Formula, Symmetry, Method, Remark, Result, expt.
orthorhombic Mg14NiGa, Amm2, r2SCAN meta-GGA, -, unscreened Drude plasma energy 4.95 eV; smallest principal Drude plasma energy ħω_p 4.86 eV; lowest plasmon energy 11.47 eV; Q_LSP (−ε′/ε″) at 633 nm 1.7; absorptance averaged over the solar spectrum in the opaque limit 17 %; luminous transmittance of a 10 nm thick film 18 %, -
EuAl2CmO6, Imm2, r2SCAN meta-GGA, -, total moment μ_tot 13 μB per formula unit; μ_0M 1.45 T; spin polarization at E_F 100 %, -
Ta6RuRh5, Immm, r2SCAN meta-GGA, -, wavelength of the reflectance dip 720 nm; dip reflectivity R_dip 48 %, -
tetragonal MgZr3Ti2, P4/mmm, r2SCAN meta-GGA, "metallic, and in good metals electrons carry most of the heat", electron thermal conductivity k_e at 300 K (WF law) 10 W/(m·K); Pugh's ratio B/G 1.91; longitudinal sound velocity v_L 5.21 km s⁻¹; shear sound velocity 2.89 km s⁻¹; average speed of sound 3.22 km s⁻¹; T_Debye 346 K; amorphous limit of the lattice thermal conductivity 0.80 W/(m·K), -
rhombohedral NaGdTeS, R3m, r²SCAN+rVV10, -, magnitude of the S quadrupole coupling constant 1.56 MHz; S NQR frequency ν_NQR (highest line) 0.782 MHz, -
monoclinic Tl3Dy2SbTe6, C2/m, r²SCAN+rVV10, -, energy separation ΔE to the next valence band 0.94 eV, -
Cs3Sr2UTe6, C2/m, r²SCAN+rVV10, -, ΔE_f -1.5 eV/atom, -
nickelphosphide (Ni3P), -, r2SCAN meta-GGA, -, CIE L* 78; a* (CIELAB colour) -2; b* coordinate in CIELAB colour space 6; CIELAB chroma 6, -
cubic CrMnCoGe, F-43m, r2SCAN meta-GGA, -, electronic DOS at the Fermi energy 0.37 per eV per atom, -
monoclinic LiInMo2O8, C2/c, r2SCAN meta-GGA, -, V/N 11 Å^3/atom, volume 11.33 Å³/atom (diffraction)
Pd4B, I41/amd, r2SCAN meta-GGA, -, CIE L* 82; a* (CIELAB colour) 0.00; b* coordinate in CIELAB colour space 6; CIELAB chroma 6, -
hexagonal Ta4AuAlC2, P-6m2, r2SCAN meta-GGA, -, V/N 15 Å^3/atom, -
rhombohedral Ra2PbThO6, R-3, r2SCAN meta-GGA, -, main component V_zz of the EFG tensor at Ra 5.91 ×10²¹ V/m²; EFG asymmetry parameter η at the Ra site 0.00; main component V_zz of the EFG tensor at Pb 0.79 ×10²¹ V/m²; EFG asymmetry parameter η at the Pb site 0.00; main component V_zz of the EFG tensor at Th 5.19 ×10²¹ V/m²; EFG asymmetry parameter η at the Th site 0.00, -
rhombohedral Ba4ZrTi3O12, R-3m, HSE06 hybrid DFT, -, "computed smallest direct band-gap energy E_g,dir 3.64 eV; computed E_gap with SO coupling 3.64 eV", -
orthorhombic CrNi2Si3, Pmc21, r2SCAN meta-GGA, -, C11 297 GPa; C12 156 GPa; C13 170 GPa; C22 298 GPa; C23 86.3 GPa; C33 334 GPa, -
tetragonal In5BrCl4, I4/m, r²SCAN+rVV10, -, "effective mass of holes in the a–b plane 2.4 m0; m*_h,∥c 0.21 m0", -
tetragonal Er2Au2Sn, P42/mnm, r2SCAN meta-GGA, -, Er 5d partial density of states at the Fermi level per eV per Er atom 0.39; Au 5d partial density of states at the Fermi level per eV per Au atom 0.034; Sn 5s partial density of states at the Fermi level per eV per Sn atom 0.026; Sn 5p partial density of states at the Fermi level per eV per Sn atom 0.24, -
CuC6O4N8H4, P-1, r²SCAN+rVV10, -, ⟨μ_spin(Cu)⟩ including induced moments 1 μ_B, -
tetragonal Rb2Hg2CrBr4, I4/mmm, r²SCAN+rVV10, -, electron effective mass in the ab plane 4.1 m0; electron effective mass along the c axis 5.8 m0, -
rhombohedral Sc3Rh4Bi, R-3m, r2SCAN meta-GGA, -, Re ε_r at 633 nm wavelength 5.8; absorptive part ε_2 of the complex permittivity for 633 nm light 15, -
La5Au2Sb, I4/mcm, r2SCAN meta-GGA, -, electronic DOS at the Fermi energy 0.93 per eV per atom, -
monoclinic Y3Fe4Ge4, C2/m, r2SCAN meta-GGA, -, V/N 18 Å^3/atom, -
tetragonal BaRh2Zn2, I4/mmm, r2SCAN meta-GGA, -, distance between the nearest rhodium and zinc atoms 2.49 Å; distance between the nearest barium and rhodium atoms 3.36 Å, -
ScOI, C2/m, r²SCAN+rVV10, -, electron effective mass along the c axis 0.90 m0; electron effective mass along b 2.1 m0; effective mass of electrons normal to the (100) plane 45 m0, -
Pd2PtB, Imm2, r2SCAN meta-GGA, -, interband contribution to ε_2 at 3 eV 11; interband contribution to ε_2 at 5 eV 6.1, -
cubic ScPdCuGa, F-43m, r2SCAN meta-GGA, -, C11 151 GPa; C12 117 GPa; C44 38.2 GPa, -
tetragonal FeNi12Si3, P4/mmm, r2SCAN meta-GGA, -, number of 3d electrons per iron atom in filled states 6.5; centre of gravity of the occupied Fe 3d states with respect to the Fermi energy -3.82 eV; number of 3d electrons per nickel atom in filled states 8.8; centre of gravity of the occupied Ni 3d states with respect to the Fermi energy -2.29 eV; number of 3p electrons per silicon atom in filled states 3.0; centre of gravity of the occupied Si 3p states with respect to the Fermi energy -5.14 eV, -
orthorhombic Y9C4OI8, Pmmn, HSE06 hybrid DFT, -, computed band gap E_g 0.0 eV, -
rhombohedral RbHCl2, R-3m, r²SCAN+rVV10, -, density of states effective mass for electrons 0.53 m0; effective conduction band density of states (300 K) 9.6e+18 cm⁻³; energy separation to the next conduction band 1.60 eV; hole effective mass 3.0 m0; effective hole mass for density of states calculations 13 m0; effective valence band density of states (300 K) 1.2e+21 cm⁻³, -
PbGa2O5, Cmcm, r²SCAN shifted to the HSE06 gap, -, long-wavelength limit of the optical refractive index n_∞ 2.07; electronic dielectric constant 4.28; refractive index at a wavelength of 589 nm 2.17; static electronic birefringence 0.175; Δn(589 nm) 0.222; direct optical absorption onset E_onset at 1 μm⁻¹ 2.87 eV, -
CsRbLi4As2, Pmm2, r²SCAN+rVV10, -, E above hull 4 meV per atom; cohesive energy of the solid 2.49 eV/atom; mass density 3.21 g/cm³, -
hexagonal NbAuZn4, P6/mmm, r2SCAN meta-GGA, -, shortest Zn–Zn bond length 2.44 Å; distance between the nearest niobium and zinc atoms 2.83 Å; distance between the nearest gold and zinc atoms 2.87 Å, -